r²SCAN gives rhombohedral BaZr₄(PO₄)₆ [No. 148] a compression modulus of 61 GPa.

r²SCAN gives MgTa2Ru3 [P4/mmm] a compression modulus of 192 GPa.

r2SCAN+U+rVV10 gives trigonal ferric chloride (FeCl₃) [No. 149] a compression modulus of 20 GPa.

r²SCAN gives CoV2Se4 [C2/m] a compression modulus of 71 GPa.

r2SCAN+rVV10 predicts that cubic CaLa₂Se₄ [No. 227] has a compression modulus of 47 GPa.

r2SCAN+U gives orthorhombic Sr₂YCo₂GaO₇ [No. 46] a compression modulus of 112 GPa.

When Ti3AlC (Pm-3m) is measured, the bulk modulus is 140.4 GPa (powder). r²SCAN predicts that perovskite Ti₃AlC has a compression modulus of 162 GPa.

r²SCAN predicts that monoclinic LaYCo₂Ge₂C [No. 8] has a compression modulus of 99 GPa.